When a lead atom occupying an indium lattice site (site 1 of 2) in Ga1 In1 P2 in R3m, #160 (1 out of 8) is calculated with GGA-PBEsol, the theoretical largest eigenvalue gap in the neighborhood of the Fermi level is 0.231 eV and the theoretical HOMO-LUMO gap is 0.000 eV. In experiments on undoped Ga1 In1 P2 (alloy, F-43m), the band gap is 1.9 eV (295 K).
We ran GGA-PBE on Al6 As3 P1 Sb2 in Cm, #8 and found that its volumetric mass density is 3.645 g/cm3, its nearest-neighbor distance averaged over all atoms is 2.480 Å, its cell parameter a is 7.169 Å, its cell length b is 12.43 Å, its lattice constant c is 7.167 Å and its conventional unit cell angle β is 109.4 degrees.
We ran GGA-PBEsol on Al3GaAs4 in P-43m and found that its highest Γ-point phonon frequency of the simulation cell is 371.9 1/cm.
When a neutral Ge vacancy (4-fold site) in CaBe2Ge2 in P4/nmm (30-atom cell, from the pure elements) is calculated with LDA (remark: doubtful: it includes the strain energy of another functional's geometry), the energy of formation is 1.3 eV.
We ran r²SCAN on a neutral Si vacancy (site 6 of 7) in VW4Ge3Si7 in Cm (30-atom cell, from the pure elements) (remark: doubtful: it includes the strain energy of another functional's geometry) and found that its energy of formation is 2.6 eV.
We ran GGA-PBEsol on Cr1 Fe1 Nb2 in P4/mmm, #123 and found that its DOS within ~0.2 eV of E<sub>F</sub> is 0.689 states/eV per atom, its Fermi velocity averaged over the Fermi surface is 2.824 10⁵ m/s, its electron spin polarization in an energy window around E<sub>F</sub> is 15.38 % and its largest on-site spin moment is 0.548 μB.
We ran GGA-PBE on a sheet of NbSnS4 in C2/m (2 layers) and found that its work function Φ is 5.8 eV.
When an aluminum atom occupying a germanium lattice site (site 2 of 2) in 4H-GeC (-2% biaxial strain in the (0001) plane, 1/16 doping) is calculated with GGA-PBEsol, the cell parameter a is 3.157 Å, the lattice constant c is 10.70 Å, the ⟨d⟩ from the doped site to its 4 NNs is 1.972 Å and the change in average atomic volume is 0.332 %.